DFT results

| compound | space group | system | functional | remark | V/N [Å3/atom] | expt. |
|---|---|---|---|---|---|---|
| barium strontium sulfide (BaSr$_{3}$S$_{4}$) | No. 123 | - | PET-OMat-S (machine-learned potential) | - | 29 | - |
| trigonal cesium antimony chloride | No. 164 | - | HSE06 | - | 35 | Cs3Sb2Cl9 (P321): volume = 33.68 Å³/atom (diffraction) |
| EuGe2-type barium disilicide | - | uniaxially strained by +1.2% along [0001] | PET-OMat-S (machine-learned potential) | - | 26 | unstrained BaSi2 (P-3m1): volume = 25.20 Å³/atom (diffraction) |
| intermetallic SrMgInZn | No. 160 | - | BEEF-vdW | - | 29 | - |
| zirconium titanium silicide (ZrTiSi) | No. 139 | -1.2% biaxial strain parallel to (001) | PET-OMat-S (machine-learned potential) | - | 17 | - |
| palladium selenide (Pd$_{4}$Se) | No. 114 | -2% biaxial strain parallel to (001) | PET-OMat-S (machine-learned potential) | - | 16 | - |
| BaO$_{6}$PRh | No. 149 | - | r2SCAN | - | 13 | - |
| intermetallic V$_{2}$MoCr | No. 225 | uniaxially strained by +1.5% along [110] | r2SCAN | - | 13 | - |
| rubidium ozonide | No. 4 | - | HSE12 | doubtful: it relaxed to a cell whose proportions differ from the given one's by over 8% | 18 | - |
| intermetallic Y$_{2}$MnCo$_{2}$ | No. 71 | - | HISS | doubtful: it relaxed to a cell whose proportions differ from the given one's by over 8% | 22 | - |
| B$_{2}$NP | No. 122 | -3.6% biaxial strain parallel to (001) | PBEsol | - | 8 | - |
| AsSnTe$_{2}$Ti$_{2}$ | No. 115 | - | r2SCAN+D3(BJ) | - | 21 | - |
| MoSeTe | No. 6 | - | r2SCAN+D3(BJ) | - | 23 | - |
| As$_{3}$In$_{6}$P$_{2}$Sb | No. 156 | - | optB86b-vdW | - | 29 | - |
| BrI$_{2}$K | No. 194 | - | r2SCAN+D3(BJ) | - | 56 | - |
| intermetallic NbPt$_{3}$ | No. 221 | - | MACE-MPA-0 (machine-learned potential) | - | 16 | NbPt3 (P21/m): volume = 15.35 Å³/atom (diffraction) |
| hafnium tin oxide (HfSn$_{3}$O$_{8}$) | No. 115 | - | PBEsol | - | 14 | - |
| indium aluminum antimonide (InAl$_{3}$Sb$_{4}$) | No. 25 | - | PET-OMAD-S+D3(BJ) (machine-learned potential) | - | 29 | - |
| Mn2FeIn | F-43m | - | HSE12 | not the ground state; doubtful | 18 | - |
| B$_{3}$InSb$_{4}$ | No. 115 | - | MACE-MPA-0 (machine-learned potential) | doubtful: it relaxed to a cell whose proportions differ from the given one's by over 8% | 22 | - |
| FH$_{2}$Na$_{3}$ | No. 71 | - | r2SCAN+SOC | - | 13 | - |
| NbSn2 | I4/mmm | - | PBEsol | - | 20 | NbSn2 (Fddd): volume = 22.12 Å³/atom (diffraction) |
| Al$_{3}$As$_{6}$Ga$_{4}$P | No. 160 | - | HSE06 | - | 23 | - |
| calcium iron oxide (CaFeO$_{2}$) | No. 123 | - | MACE-MPA-0 (machine-learned potential) | - | 13 | volume = 12.69 Å³/atom (diffraction) |
| Ba$_{3}$S$_{2}$Te | No. 164 | - | PBEsol | - | 35 | - |
| Br$_{5}$H$_{2}$In | No. 1 | - | r2SCAN+D3(BJ) | - | 29 | - |
| intermetallic Zr$_{2}$V$_{3}$Mn | No. 166 | - | r2SCAN+rVV10 | - | 16 | - |
| intermetallic PdNiSn$_{4}$ | No. 123 | under 6 GPa | HSE06 | - | 20 | - |
| aluminum indium antimonide (AlInSb$_{2}$) | No. 115 | - | SCAN+rVV10 | - | 32 | - |
| Cd$_{4}$Hg$_{2}$STe$_{5}$ | No. 156 | - | r2SCAN+D3(BJ)-ATM | - | 33 | - |
| AlKO$_{8}$Se$_{2}$ | No. 12 | - | r2SCAN | - | 14 | - |
| CuAlGe | F-43m | - | LDA | - | 16 | - |